Computed values

1. Al<sub>2</sub>LuO<sub>6</sub>Y in No. 44: LDA computed energy gap 4.4 eV
2. BaSb2 in P21/m, +3% biaxial strain in the (001) plane, other dimensions held: r2SCAN average DOS within approximately ±0.2 eV of the Fermi level 0.130 states/eV per atom, strain energy 16.18 meV per atom, mean in-plane stress σ$_{∥}$ (positive = tensile) 2.215 GPa
3. BaSnZr$_{2}$O$_{6}$ in P4/mmm, No. 123: r2SCAN computed smallest valence-to-conduction band gap at the same k-point 3.494 eV
4. InGaNSb in P3m1, No. 156: PET-OMat-S (machine-learned potential) lowest optical phonon frequency at Γ (imaginary shown as negative) 51.35 cm-1
5. Hf3MoC4 in R-3m, +1.5% biaxial strain in the (0001) plane: PBEsol volume per atom 12 Å³/atom
6. Sn$_{3}$NiTe$_{4}$ in R3m, No. 160: LDA formation enthalpy -0.1 eV atom⁻¹
7. HfTiGe$_{2}$O$_{8}$ in Pm, No. 6, +2.4% [010] uniaxial strain: PW91 computed smallest valence-to-conduction band gap at the same k-point 3.459 eV
8. ordered AgCl$_{0.5}$I$_{0.5}$ in R$\bar{3}$m, No. 166: PBEsol computed energy gap 0.2 eV
9. cubic perovskite BiAlO$_{3}$ in Pm$\bar{3}$m, No. 221: PBE computed energy gap 1.5 eV
10. rock-salt sodium iodide, biaxial ε$_{∥}$ = +0.8%, (110) plane: PBEsol (remark: without LO-TO splitting) highest optical phonon frequency at Γ 120 cm-1; vs measured: NaI (Fm-3m): highest zone-centre phonon 115 cm⁻¹ (film, far-infrared transmission)
11. AuCl in P63/mmc: PBEsol (remark: doubtful: it relaxed to a cell whose proportions differ from the given one's by over 8%) volume per atom 26 Å³/atom
12. Ga3AlN4 in Cm, +3% uniaxial strain along [001], other dimensions held: HSE06@PBE computed energy gap 3.4 eV; vs measured: Al0.25Ga0.75N (alloy): optical gap 4.2 eV (film, nanostructure, 10 K, approximate absorption edge, waveguide layer in GaN quantum dot heterostructure, photoluminescence excitation)
13. TaVN$_{2}$ in P$\bar{6}$m2, No. 187, biaxial ε$_{∥}$ = -1%, (0001) plane: r2SCAN computed energy gap 0.0 eV
14. ordered Ga$_{0.5}$Al$_{0.5}$N in P3m1, No. 156, P3m1 configuration, 50% heteroatomic pairs: PBE+D3 relative energy taking the P3m1 atomic ordering with 17% unlike-species pairs as zero 0.120 meV per atom
15. PbZn$_{2}$Se$_{3}$ in Immm, No. 71: PBEsol formation enthalpy -0.4 eV atom⁻¹
16. BaAg$_{2}$Pb in R$\bar{3}$m, No. 166: PET-OMat-S (machine-learned potential) (remark: without LO-TO splitting) highest optical phonon frequency at Γ 107 cm-1